DFT results

## Ba1 Mg1 O2 (010) surface (Pnma, #62), 8.7 Å film
LDA results
CBM depth below vacuum: 1.19 eV

## In2 Mn1 O8 Te1 (100) surface (Cmmm, #65), 9.9 Å film
r2SCAN results
surface energy per unit area: 1.83 J m⁻²

## Ag3 Cu4 (R3, #146)
PET-OMAD-S (machine-learned potential) results
Hill-averaged shear modulus G_H: 33.22 GPa
aggregate Young's modulus Y (VRH): 92.10 GPa
elastic stiffness constant C11: 197.5 GPa
elastic stiffness constant C12: 114.9 GPa
elastic stiffness constant C13: 93.43 GPa
elastic stiffness constant C33: 216.4 GPa

## Ge2 La1 Ru2 Sr1 (P4mm, #99), Zn dopant on a Ge site (ZnGe) (site 1 of 2), 1 in 8
r2SCAN results
a: 4.385 Å
cell length c: 7.162 Å
avg. dopant–NN distance (4 neighbors): 2.590 Å
relative change in mean atomic volume: 0.978 %

## CaZrP2O8 (C2/m)
r2SCAN results
heat of formation: -3.08 eV/atom

## Fe1 Ru1 Te4 (P2/m, #10), neutral Te vacancy (VTe) (4-fold site), 24-atom cell
r²SCAN+rVV10 results
theoretical highest occupied to lowest unoccupied eigenvalue gap: 0.119 eV

## ilmenite-type ZnSnO3 (R-3), Zr substituting for Zn, 1 in 8
MACE-MPA-0 (machine-learned potential) results
substitution energy E_sub: -3.86 eV

## K3AlO3 (C2/m), Cd substituting for Al, 1 in 4
PBEsol results
total spin magnetic moment of the cell: 1 μB
highest spin magnetic moment among all atomic sites: 0.274 μB

## Cl2 Pt1 Te1, neutral Pt vacancy (VPt) in a sheet, 32-atom cell
WC results
remark: doubtful
VBM depth below vacuum: 6.26 eV

## AgF (P63/mmc), (10-10) surface, 10.6 Å film
HSE12 results
remark: doubtful
CBM depth below vacuum: 4.81 eV

## Nb2Pt2Ag3Pd5 (Cm)
SCAN+rVV10 results
electronic density of states near the Fermi level (within about 0.4 eV): 0.445 states/eV per atom

## Co2AgAl4 (R3m), (11-20) surface, 7.0 Å film
PBEsol results
surface energy per unit area: 1.51 J m⁻²

## bismuth orthophosphate (Cmcm, #63), Se dopant on an O site (SeO) (site 2 of 2), 3.12% Se
PBEsol results
theoretical largest energy gap near the Fermi level: 2.983 eV
theoretical highest occupied to lowest unoccupied eigenvalue gap: 2.983 eV
observed: undoped BiPO4 (P21/c): band gap 3.92 eV (powder, diffuse reflectance)

## TiMo8 (I4/mmm), (100) surface, 9.4 Å film
r2SCAN results
vacuum work function: 4.11 eV

## Ni7 Pt5 (C2/m, #12)
HSE06 results
theoretical band gap: 0.00 eV

## Al2 Ga2 N1 P3 (P3m1, #156), neutral N antisite on the Al site (NAl) (next to 4 P), 32-atom cell
SOGGA11-X results
theoretical highest occupied to lowest unoccupied eigenvalue gap: 0.000 eV

## SrMg2AuGa (I4mm), Zn substituting for Mg, 1 in 10
r2SCAN results
cell length c: 11.86 Å
avg. dopant–NN distance (8 neighbors): 2.914 Å
relative change in mean atomic volume: -1.592 %

## Au3 Bi2 K1 Rb2 (R-3m, #166), neutral Au vacancy (VAu), 32-atom cell
GAM results
theoretical highest occupied to lowest unoccupied eigenvalue gap: 0.000 eV

## As2 Ge1 Hf6 (10-10) surface (P-62m, #189), 18.7 Å film
HSE12s results
theoretical band gap: 0.00 eV

## TaIr5 (Cmmm)
PBEsol results
electronic density of states near the Fermi level (within about 0.4 eV): 0.682 states/eV per atom

## Mo1 Te8 Ti1 W2 (P1, #1), neutral Te antisite on the W site (TeW), 24-atom cell, from the pure elements
SOGGA results
remark: doubtful: it includes the strain energy of another functional's geometry
ΔE_f: 1.74 eV

## Au8 Ca2 Sn1 (P-1, #2), neutral Ca self-interstitial (Ca_{i}), 33-atom cell, from the pure elements
r2SCAN results
remark: doubtful: it includes the strain energy of another functional's geometry
ΔE_f: -0.22 eV

## Au10 Sr1 Zn2 (P-1, #2), neutral Zn antisite on the Au site (ZnAu) (site 2 of 6), 26-atom cell
PBEsol results
electronic density of states near the Fermi level (within about 0.4 eV): 0.290 states/eV per atom

## Ta5Cu4Ge4 (P-1), Zr substituting for Ta (11-fold site), 1 in 10
r²SCAN-L results
electronic density of states near the Fermi level (within about 0.4 eV): 0.312 states/eV per atom

## Au2 Pd7 Ta3 (I4/mmm, #139), Ti dopant on a Ta site (TiTa) (next to 12 Pd), 1 in 6
r2SCAN results
electronic density of states near the Fermi level (within about 0.4 eV): 0.449 states/eV per atom

## Si1 Sn3 Zr5 (P6_3/mcm, #193), Al dopant on a Si site (AlSi), 1 in 4
r2SCAN results
a: 8.680 Å
cell length c: 5.888 Å
avg. dopant–NN distance (8 neighbors): 2.786 Å
relative change in mean atomic volume: 0.291 %

## Co2 La1 Lu3 Sn5 (Cm, #8)
PBEsol results
heat of formation: -0.59 eV/atom

## H3 Na2 Rb1 (Immm, #71)
r2SCAN results
atomic volume: 18.3 Å³/atom

## ilmenite cadmium metastannate, Au dopant on a Sn site (AuSn), 1 in 8
r2SCAN results
a: 5.484 Å
cell length c: 15.02 Å
avg. dopant–NN distance (6 neighbors): 2.114 Å
relative change in mean atomic volume: 0.193 %

## Ba2 Cu1 O3 (Immm, #71), Nb dopant on a Cu site (NbCu), 1 in 5
HSE06 results
electronic density of states near the Fermi level (within about 0.4 eV): 0.123 states/eV per atom

## MgBeSi2As2P2 (C2)
PBEsol results
electron effective mass: 0.42 m_e

## Au1 Co1 Cu1 N1 Ni1 (Pmmm, #47)
PBEsol+SOC results
magnetic moment: 0.26 μ_B/atom